Computed values

| Formula | Space group | Case | observed | Functional | Result |
|---|---|---|---|---|---|
| GeCl<sub>2</sub> | P-3m1 | - | - | rVV10 | calculated minimum direct energy gap 2.530 eV |
| In<sub>2</sub>GaP<sub>2</sub>As | Imm2 | under biaxial strain of +1.5% in the (001) plane | - | GW (G0W0 from PBE) | calculated minimum direct energy gap 0.661 eV |
| wurtzite AlP | P63mc | - | AlP (phase not stated): band gap 2.45 eV (approximate) | GW (G0W0 from PBE) | calculated energy band gap 2.77 eV |
| FePb<sub>2</sub>TaO<sub>6</sub> | Fm-3m | same cell size and shape as ScPb<sub>2</sub>TaO<sub>6</sub> | unstrained FePb2TaO6 (alloy, R3m): ordered moment 3.08 μB (for Fe, 10 K, neutron powder diffraction) | DFT (PBE) | maximum spin magnetic moment on a single atom 4.019 Bohr magnetons |